Computed values

[AM05] Pb2ZnWO6 (Fm-3m, No. 225): computed smallest direct gap = 2.706 eV
[PBEsol+SOC] Ba3MnSb2O6 (P-3m1, No. 164), pressure: 6 GPa: density of states within about 0.4 eV of the Fermi level = 0.187 states/eV per atom, largest spin moment on one atom = 4.082 μB, largest orbital moment on one atom, in size = 0.004 μB
[vdW-DF3-opt2] TiZrBi (P4/nmm, No. 129): volume = 22.2 Å³ per atom
[HISS+SOC] RbCuAg2Se2 (C2/m): volume = 31.5 Å³ per atom
[WC] FeNiAs (P-62m) (remark: not the ground state): energy of formation = -0.16 eV per atom
[PET-OMat-S (machine-learned potential)] Ba5Cd (C2/m): volume = 55.3 Å³ per atom
[MACE-MPA-0 (machine-learned potential)] HfPtGe (Pnma, No. 62), +1.5% biaxial strain parallel to (010): volume = 17.2 Å³ per atom
[WC] Mg2Ni2Si3 (C2/m, No. 12): density of states within about 0.2 eV of the Fermi level = 0.298 states/eV per atom
[HSE] VCr5 (Cmmm, No. 65): computed band gap = 0.00 eV
[r²SCAN+D3(BJ)] C20H20F6O4PS12 (P-1, No. 2), under uniaxial strain of -1.5% in the [010] direction: volume = 11.6 Å³ per atom [observed: unstrained C20H20F6O4PS12 (P-1): volume 12.20 Å³/atom (293 K, diffraction)]
[rev-vdW-DF2] ordered In0.5Al0.5Sb (R3m, No. 160), under biaxial strain of +2% in the (0001) plane, other dimensions fixed (remark: without LO-TO splitting): top optical phonon = 288 cm⁻¹
[SCAN0] ReSTe (F-43m), -3% uniaxial strain along [110] (remark: doubtful: the step to a band edge, which was taken from another method's bands, may not hold here): computed smallest direct gap = 1.534 eV